DFT results

Within DFT-PBE, the (001) facet of AuCa (space group Pnma, #62) is found to have a WF of 2.9 eV.
Within DFT-HSE06, BeRb2S2 (space group Ibam, #72) is found to have a computed minimum direct band gap of 4.31 eV.
Within DFT-r2SCAN, CNTi2 (space group R-3m, #166) is found to have a magnetic moment of 0.0 Bohr magnetons per atom.
CdCl4O2Tl2 (space group Cm, #8) was studied in r²SCAN+rVV10, where its ΔE_f equals -1.0 eV per atom.
When NaClO3 (P213) is measured, the volume is 14.12 Å³/atom (diffraction). NaClO3 (space group P213) was studied in DFT-r2SCAN, where its volume equals 14 Å³ per atom.
Experimentally, Ta3Sn (Pm-3n) has a volume of 18.36 Å³/atom (diffraction). Ta3Sn (space group Pm-3n) was studied in DFT-r2SCAN, where its volume equals 19 Å³ per atom.
Within DFT-PBEsol, threefold N in HfO2, 6 nm on 1.28 nm of SiO2 is found to have an equivalent oxide thickness of 2.64 nm.
Within DFT-r2SCAN, Ge3Ni6Si2Sn (space group Pmn2_1, #31) is found to have a volume of 13 Å³ per atom.
Within DFT-r2SCAN, Si: the Si(001) surface with 1 C, 2 Ge and 1 H added, structure 307de5 is found to have an energy relative to the initial configuration of -2.89 eV.
KBiO3 (space group Pn-3) was studied in DFT-r2SCAN, where its computed minimum direct band gap equals 1.17 eV.
Within DFT-r2SCAN, Re47Sb (space group P-62m, #189) (spin-unpolarized) is found to have a ΔE_f of 0.0 eV per atom.
AsF8Tl (space group P1, #1) was studied in DFT-HSE06, where its computed VBM–CBM gap equals 4.0 eV.
strontium thioaluminate (space group P2_1, #4) was studied in r²SCAN+U ΔSCF, scaled to measurement, where its first 4f–5d transition energy of divalent europium in absorption equals 2.94 eV and its 5d → 4f emission energy E_em of Eu²⁺ equals 2.75 eV.
InLaS2 (space group R-3m, #166) was studied in r²SCAN+rVV10, where its ΔE_f equals -1.6 eV per atom.
Within DFT-r2SCAN, scheelite-type hafnium germanate is found to have a mass per unit volume of 8.45 g cm⁻³, an E_hull (compound itself excluded from the hull) of -14 meV per atom and a cohesive energy of 6.42 eV per atom.
The (011) facet of NbRh (space group Pmma, #51) was studied in r²SCAN+rVV10, where its WF equals 4.4 eV.
KMgP (space group P4/nmm, #129) was studied in r²SCAN+rVV10, where its volume equals 25 Å³ per atom.
When GaPt (P213) is measured, the band gap is 0 eV (B20, a metal, no gap). Within DFT-r2SCAN, GaPt (space group P2_13, #198) is found to have a computed VBM–CBM gap of 0.0 eV.
CHfLu3N3 (space group R3m, #160) was studied in DFT-HSE06, where its computed VBM–CBM gap equals 0.0 eV.
Within DFT-r2SCAN, a P atom occupying a S lattice site (P_S) in sodium yttrium sulfide (space group R-3m, #166) is found to have a room-temperature emission bandwidth of 0.40 eV and a defect Huang-Rhys factor S of 17.8.
Within DFT-r2SCAN, Si2YZr (space group P2_1/m, #11) is found to have a magnetic moment of 0.0 Bohr magnetons per atom.
Within DFT-r2SCAN, Ba2CaH6 (space group P-3, #147) is found to have a mass per unit volume of 3.55 g cm⁻³, an E_hull (compound itself excluded from the hull) of 31 meV per atom and a cohesive energy of 2.86 eV per atom.
Within DFT-HSE06, germanium disulfide (space group P4_2/nmc, #137) is found to have a computed minimum direct band gap of 2.46 eV.
The (10-11) facet of Be2Th (space group P6/mmm, #191) was studied in DFT-r2SCAN, where its WF equals 3.5 eV.
Ti2NbMoCu2 (space group Pmma) was studied in DFT-r2SCAN, where its magnetic moment equals 0.0 Bohr magnetons per atom.
CdTe doped to 10^17.4 cm⁻³ with silver and grown at 300 °C with the anion chemical potential a fraction 0.8 of the way from the anion-poor to the anion-rich limit was studied in HSE (33% exact exchange) defect energies in mass action, where its log₁₀(p/cm⁻³) equals 16.60, its log₁₀ of the solute saturation concentration in cm⁻³ equals 18.50 and its supersaturation (μ − μ_sat) equals -0.108 eV.
Within DFT-r2SCAN, Au4CuMgZn4 (space group R-3m, #166) is found to have a ΔE_f of -0.3 eV per atom.
Within B3LYP-D3(BJ) energies with OrbMol vibrations in transition-state theory, the boron compound B(C(F)(F)C(F)(F)F)Cl2 at 100°C is found to have a log10 of the oxide selectivity of -6.63.
Within RPBE, the (001) surface of La2PdAu (space group Amm2) is found to have a ΔE_N (RPBE) of -0.91 eV.
Within band alignment in G0W0 (on r²SCAN's bands), the (010) surface of LiInGeO4 (space group Pnma) is found to have a G0W0 ionization potential of 8.86 eV and an electron affinity χ of the lowest-energy surface from G_0W_0 of 3.75 eV.
GaSb:Zn (N_Zn = 10^18.87 cm⁻³, T_growth = 400 °C, anion share = 0.6) was studied in r²SCAN, where its log₁₀(p/cm⁻³) equals 18.87, its log₁₀ of the solute saturation concentration in cm⁻³ equals 20.58 and its supersaturation (μ − μ_sat) equals -0.691 eV.
As measured, PtSb2 (Pa-3) has a density of 10.964 g/cm³ (300 K). pyrite-type platinum diantimonide (space group Pa-3, #205) was studied in r²SCAN+rVV10, where its mass per unit volume equals 10.71 g cm⁻³, its E_hull (compound itself excluded from the hull) equals -199 meV per atom, its cohesive energy equals 4.43 eV per atom and its total DOS at the Fermi energy equals 0.04 per eV per atom.